## Pb₂Hg₂Zn₃Te₇ in R3m
HSE06 hybrid DFT results
E_form: -0.38 eV per atom

## YPt₂Pd in P4/mmm
DFT (PBEsol) results
C13: 140.5 GPa
C33: 255.6 GPa
C44: 93.57 GPa
orientationally averaged unscreened plasma frequency: 4.794 eV
intraband plasma frequency ωp (E ∥ ab): 4.949 eV
bare c-axis plasma frequency ωp,c: 4.468 eV

## ordered K₀.₅Li₀.₅CuBr₂ in I222, uniaxially strained by -1% along [010]
EV93 results
computed VBM–CBM gap: 2.36 eV

## TaAg₂In in F-43m
r2SCAN meta-GGA results
remark: doubtful: two programs disagree under PBEsol
resistivity ρ at 300 K: 34.9 μΩ cm

## YSc₃Cu₄ in P4/mmm
DFT (PBEsol) results
remark: without LO-TO splitting
highest phonon wavenumber at q = 0 (without LO–TO splitting): 239 1/cm

## WPt5 in R32
DFT (PBEsol) results
density of states within about 0.2 eV of the Fermi energy: 0.885 states/eV per atom
arithmetic mean of the Voigt and Reuss shear moduli: 95.52 GPa
modulus of elasticity (Hill average): 259.8 GPa
C11: 457.8 GPa
C12: 239.6 GPa
C13: 227.3 GPa

## LiTlSSe in I212121
BLYP results
mean atomic volume: 28.4 A^3/atom

## Ga2Te3 in R-3m, on the lattice of In2Te3
rVV10 results
softest optical mode frequency at q = 0 (negative if unstable): -73.44 1/cm

## ordered Y₂Se₁.₅S₁.₅ in Pmc2₁
PET-OMat-S (machine-learned potential) results
remark: without LO-TO splitting
highest phonon wavenumber at q = 0 (without LO–TO splitting): 299 1/cm

## Na₂LiNbS₄ in P-42m
r2SCAN meta-GGA results
remark: doubtful
orientationally averaged effective hole mass (harmonic average): 3.563 mₑ

## Mg₂Si (dimagnesium silicide) in Fm-3m, uniaxially strained by +1% along [111]
vdW-DF3-opt2 results
mean atomic volume: 21.3 A^3/atom
experimental value: unstrained Mg2Si (Fm-3m): volume = 21.34 Å³/atom (diffraction)

## Ca2SnPtO6 in C2/m
HSE06 hybrid DFT results
remark: doubtful: it includes the strain energy of another functional's geometry
ΔE_mix vs. Cmcm CaPtO₃ and Cmcm CaSnO₃: 8.192 meV/atom

## wurtzite BeO in P63mc
r2SCAN meta-GGA results
softest optical mode frequency at q = 0 (negative if unstable): 338.3 1/cm
mean κ_lat (T = 300 K): 355.4 W/(m K)
phonon thermal conductivity perpendicular to the c-axis at 300 K: 358.4 W/(m K)
lattice thermal conductivity in the c direction at 300 K: 349.3 W/(m K)
mean κ_lat of the monoisotopic crystal at T = 300 K: 363.6 W/(m K)
experimental value: thermal conductivity = 2.1 W/(cm K) (ceramic, 98% BeO), thermal conductivity = 370 W/(m K) (bromellite, in the basal plane), thermal conductivity = 2.72 W/(cm K) (alpha, 300 K)

## TaPt₂ in Cmcm, applied [001]–[100] shear of +4.5%
HSE06 hybrid DFT results
remark: without LO-TO splitting
highest phonon wavenumber at q = 0 (without LO–TO splitting): 185 1/cm

## GaNbO₄ (gallium orthoniobate) in C2/m, (001) in-plane biaxial strain of +1.5%
PET-MAD-S 1.6 (machine-learned potential) results
mean atomic volume: 12.7 A^3/atom
experimental value: unstrained GaNbO4 (C2): volume = 12.59 Å³/atom (diffraction)

## Al6P5As in Pmm2
DFT-LDA results
orientationally averaged effective hole mass (harmonic average): 0.422 mₑ

## Mg₄SO₃ in Amm2
DFT (PBEsol) results
static dielectric constant ε0: 7.1

## Li₂CaTiO₄ in I-42m
PBEsol+D3(BJ) results
computed VBM–CBM gap: 4.39 eV

## Hf₂TiC₂ in R-3m
PET-OMAD-S (machine-learned potential) results
mean atomic volume: 13.7 A^3/atom

## RuCuAl6 in Fm-3m
HSE03 results
mean atomic volume: 14.4 A^3/atom

## NaO in P63/mmc, at 3 GPa
DFT (PBEsol) results
computed VBM–CBM gap: 1.98 eV

## ordered Cs₀.₅Rb₁.₅Se in P-4m2
PET-OMat-S (machine-learned potential) results
C44: 4.39 GPa
Voigt-Reuss-Hill Poisson ratio ν_VRH: 0.312
polycrystalline longitudinal elastic wave velocity vl: 2.535 km s⁻¹
S-wave velocity of the polycrystalline material: 1.324 km s⁻¹
Debye temperature from elastic constants: 122.7 K

## ordered Ge₀.₂₅Si₀.₇₅ in P2/m
r2SCAN meta-GGA results
arithmetic mean of the Voigt and Reuss shear moduli: 66.33 GPa
modulus of elasticity (Hill average): 160.2 GPa
Voigt-Reuss-Hill Poisson ratio ν_VRH: 0.207
hardness (Vickers, empirical estimate): 10.02 GPa
polycrystalline longitudinal elastic wave velocity vl: 7.556 km s⁻¹

## MoPt₂Cu in P4/mmm
SevenNet-l3i5 (machine-learned potential) results
C44: 79.52 GPa
Voigt-Reuss-Hill Poisson ratio ν_VRH: 0.327
polycrystalline longitudinal elastic wave velocity vl: 4.331 km s⁻¹
S-wave velocity of the polycrystalline material: 2.194 km s⁻¹
Debye temperature from elastic constants: 297.8 K

## ordered BaSe₀.₅Te₀.₅ in R-3m, at the lattice parameters of Pb₂SeTe
DFT (PBEsol) results
mean nearest-neighbour distance: 3.101 Å
average distance from the Ba site to its 6 nearest neighbors: 3.136 Å

## RuPdGa₂ in Fm-3m
SCAN+rVV10 results
mean atomic volume: 13.6 A^3/atom

## Zn3Ga in I4/mmm
PET-OMAD-S (machine-learned potential) results
softest optical mode frequency at q = 0 (negative if unstable): 80.05 1/cm

## Ba2MgInZn2Ga4 in C222
DFT (PBEsol) results
E_form: -0.38 eV per atom

## IrAg₃ in Pm-3m
HSE06 hybrid DFT results
remark: doubtful
density of states within about 0.2 eV of the Fermi energy: 0.637 states/eV per atom
average electron speed at the Fermi level: 5.080 10⁵ m/s

## PtTeF₂ in P2₁/m
GW (G₀W₀@PBE) results
computed minimum direct energy gap: 2.005 eV

## Li₆YLuAs₄ in C2/m
HSE06 hybrid DFT results
mean atomic volume: 17.1 A^3/atom

## ordered In₀.₅Al₀.₅P₀.₅Sb₀.₅ in P222₁
DFT (PBEsol) results
remark: doubtful: the gap is so narrow that the bands may be inverted
average electron effective mass: 0.07 mₑ